Benchmark for brownmillerite Ca2MnAlO5

### Volume
| source | value | notes |
|---|---|---|
| measured | 11.87 Å³/atom | diffraction |
| PBE+U | 12.34 Å³/atom | calculated |
| r2SCAN | 11.91 Å³/atom | calculated |
| PBE | 12.19 Å³/atom | calculated |
| r²SCAN+U | 11.96 Å³/atom | calculated |